Al2GaIn2As5 (#160), -2% (11-20) biaxial strain by PBE+D3(BJ) => calculated smallest direct gap 0.207 eV
AlGaIn4As6 (#8), at the lattice parameters of In4GaAlP6 by PBEsol => mean distance to the nearest neighbour 2.459 Å, mean distance from the As site to its 4 nearest neighbours 2.485 Å
AlCoAgF6 (#150) by PBE+U => volume 12.8 Å³ per atom
vanadium pentasulfide (V2S5) (#65), relaxed from Cmmm by LDA => net moment 0.10 μB per atom
Zn2HfPbO6 (R3) by rSCAN (remark: doubtful: it includes the strain energy of another functional's geometry) => energy of formation -2.12 eV per atom
Ga3NSb2 (#119) by PET-OMat-S (machine-learned potential) => volume 22.7 Å³ per atom
Al4Se3S (#156) by GW (G₀W₀@PBE) => calculated band gap 2.11 eV
Ni6Gd3Si2 (#229) by PBE+U => lattice constant a 8.826 Å
NiPS3 (C2/m), +4.5% shear strain between [100] and [010] by LDA => net moment 0.00 μB per atom
Ta2AgKO6 (#155) by PBE+U => calculated band gap 2.14 eV
AlInP2 (#115) by HSE06 => calculated band gap 2.34 eV [experimental value: Al0.5In0.5P (alloy, F-43m): smallest direct gap 2.61 eV (film, 6e+17 carriers per cm³, p-type cladding layer in laser structure, photoreflectance)]
CdZnSSe (P3m1), +2% biaxial strain in the (0001) plane by GW (G₀W₀@PBE) => calculated smallest direct gap 1.867 eV [experimental value: Cd0.5Zn0.5S0.5Se0.5 (wurtzite, P63mc): band gap 2.45 eV (film, 300 K, optical transmission)]